{"compound": "LuRhIn", "space_group": "Pnma", "method": "r²SCAN", "magnetic moment [μ_B/atom]": 0.00}
{"compound": "BiSbTe2S", "space_group": "R3m", "method": "r2SCAN+rVV10", "crystallographic density Dx [g cm⁻³]": 6.63, "energy relative to competing phases [meV/atom]": 5, "E_coh [eV atom⁻¹]": 2.95}
{"compound": "CaBiO3", "space_group": "R3", "method": "the study of doping limits (r2SCAN, against HSE06's band edges)", "n-type doping limit below the CBM [eV]": 1.63, "lowest Fermi level attainable by p-type doping, referenced to the VBM [eV]": 0.96}
{"compound": "Li24RuNb7O32", "space_group": "R3m", "method": "r²SCAN", "crystallographic density Dx [g cm⁻³]": 4.03, "energy relative to competing phases [meV/atom]": 2, "E_coh [eV atom⁻¹]": 5.34}
{"compound": "Li3Ag3Sn(20-21) surface", "space_group": "P63/m", "method": "r2SCAN+rVV10", "surface energy [J m-2]": 0.96}
{"compound": "LaNi5Ge3", "space_group": "Cmcm", "system": "fluorine in an interstitial position", "method": "r²SCAN", "F binding energy (one added atom) [eV]": 2.29, "partial atomic volume of a single added F atom [Å3]": 12.5, "net cell magnetic moment change ΔM for one added F atom [μ_B]": 0.00}
{"compound": "Ga2GeTe", "space_group": "I-42d", "system": "(110) surface", "method": "RPBE", "remark": "relaxed again to a volume 10% larger than its try's", "DFT (RPBE) adsorption energy for O* [eV]": 0.35, "CO adsorption energy (RPBE) [eV]": -0.05, "RPBE adsorption energy of O relative to that of CO [eV]": 0.40}
{"compound": "Tl2Zn3F8", "space_group": "C2/m", "method": "a hybrid's calculation of manganese's light (HSE06 ΔSCF on r2SCAN+U's structure, scaled to measurement)", "Mn²⁺ emission energy [eV]": 2.034}
{"compound": "Zr4MnCu", "space_group": "P4/mcc", "system": "neutral zirconium vacancy", "method": "r²SCAN", "total magnetic moment difference (cell with one vacancy minus perfect cell) [μ_B]": 0.00}
{"compound": "Fe4Co3", "space_group": "R-3m", "method": "r²SCAN", "E_f [eV atom⁻¹]": -0.11}
{"compound": "Nb3Ni3Ga2(001) surface", "space_group": "Cmcm", "system": "spin polarisation off", "method": "r²SCAN", "vacuum work function [eV]": 4.71}
{"compound": "ScNi6As4", "space_group": "P-6m2", "method": "r²SCAN", "crystallographic density Dx [g cm⁻³]": 7.91, "energy relative to competing phases [meV/atom]": 53, "E_coh [eV atom⁻¹]": 4.41, "DOS at the Fermi level [per eV per atom]": 0.46}
{"compound": "Cu2HgSnTeS3", "space_group": "Cm", "system": "cadmium in an interstitial position", "method": "the study of a defect (r2SCAN, against HSE06's band edges)", "E_f(defect) at EF = (EV + EC)/2 for the most favorable chemical potentials [eV]": 1.40, "ΔEf of the interstitial (EF at mid-gap, μ of the pure element) [eV]": 0.61}
{"compound": "AgCuHgGeTe4", "space_group": "I-4", "method": "HSE06+D3", "calculated lowest direct bandgap [eV]": 0.41, "calculated fundamental gap including spin–orbit effects [eV]": 0.16, "crystallographic density Dx [g cm⁻³]": 6.86, "energy relative to competing phases [meV/atom]": 17}
{"compound": "Sc6Se2S", "space_group": "P-31m", "method": "r2SCAN+rVV10", "largest atomic magnetic moment [μ_B]": 0.30, "magnetisation μ0M [T]": 0.00, "absolute spin polarisation at the Fermi level [%]": 0.00, "lowest energy among non-FM spin configurations, referenced to FM [meV per magnetic atom]": -12}
{"compound": "SrNi4As2", "space_group": "P42/mnm", "method": "r2SCAN+rVV10", "magnetic moment [μ_B/atom]": 0.00}
{"compound": "Sn2Te5", "space_group": "C2/m", "method": "r²SCAN", "E_f [eV atom⁻¹]": -0.11}
{"compound": "sodium cuprate(III) (NaCuO2)", "space_group": "C2/m", "method": "HSE", "calculated lowest direct bandgap [eV]": 2.86}
{"compound": "Sr3Ta4O12F2", "space_group": "R-3m", "method": "HSE", "E_f [eV atom⁻¹]": -3.25}
{"compound": "PtCu2Zn", "space_group": "P4/mmm", "method": "r²SCAN", "current spin polarization (I_maj − I_min)/(I_maj + I_min) [%]": 0.00, "smallest principal plasma frequency [eV]": 4.89, "intraband plasma frequency maximised over crystal directions [eV]": 7.36, "electron mean free path–resistivity product λρ_0 [10⁻¹⁶ Ω m²]": 12.4, "ρλ along the best axis [10⁻¹⁶ Ω m²]": 10.4, "resistivity × electron MFP, worst axis [10⁻¹⁶ Ω m²]": 20.5}
{"compound": "CeGa2", "space_group": "P6/mmm", "experiment": "formation enthalpy = -213.3 kJ/mol, or -0.7369 eV/atom (high-temperature direct synthesis calorimetry)", "method": "r²SCAN", "E_f [eV atom⁻¹]": -0.72}
{"compound": "Al2MoO6", "space_group": "P42/mnm", "system": "gap: HSE06, wavelength: 589, thickness: 500", "method": "r2SCAN with independent particles and HSE06's gap, at long wavelengths", "static refractive index in the independent-particle approximation": 2.31, "static birefringence Δn (IPA)": 0.142}
{"compound": "Te3SeO8", "space_group": "P-1", "method": "HSE06+D3", "magnetic moment [μ_B/atom]": 0.00}
{"compound": "CdZnSb2", "space_group": "P212121", "method": "r2SCAN+rVV10", "volume per atom [Å³/atom]": 26.4}